First-principles data

L10 GaMn / r2SCAN+rVV10 / cell volume per atom: 13.9 Å^3/atom
monoclinic GeIn2Na2Se6 [Cc] / r2SCAN+rVV10 / cell volume per atom: 28.4 Å^3/atom; vs experiment: volume = 28.33 Å³/atom (293 K, diffraction)
monoclinic AuIrTe4 [P2/m] / r2SCAN+rVV10 / cell volume per atom: 26.5 Å^3/atom
tetragonal AsBiIn2 [I-42d] / HSE06+D3 / cell volume per atom: 31.5 Å^3/atom